DFT results

B3 aluminum monophosphide(110) slab, thickness t = 7.7 Å
functional: PBEsol
VBM depth below vacuum: 5.79 eV

stishovite (silicon(IV) oxide), (100) surface plane, thickness t = 10.5 Å
functional: PBEsol
VBM depth below vacuum: 8.60 eV
measured: SiO2 (amorphous): ionisation energy = 9.4 eV

orthorhombic Ge3Si2Sn(010) slab (No. 44), H-terminated 6.1 Å slab
functional: PBEsol
VBM depth below vacuum: 4.24 eV

CdTe (cadmium(II) telluride), (110) surface plane, thickness t = 7.0 Å
functional: revPBE
VBM depth below vacuum: 5.11 eV
measured: ionisation energy = 5.8 eV ((110) face)

wurtzite copper monochloride(10-10) slab, thickness t = 9.9 Å
functional: vdW-DF
VBM depth below vacuum: 5.63 eV

orthorhombic AgCuS (copper silver sulfide) (No. 63), (100) surface plane, thickness t = 3.9 Å
functional: PBEsol
VBM depth below vacuum: 5.39 eV

trigonal AlGaInP3(11-20) slab (No. 156), thickness t = 7.9 Å
functional: HSE06@PBE
VBM depth below vacuum: 5.89 eV

tetragonal lithium indate(001) slab, thickness t = 7.0 Å
functional: PBEsol
VBM depth below vacuum: 5.35 eV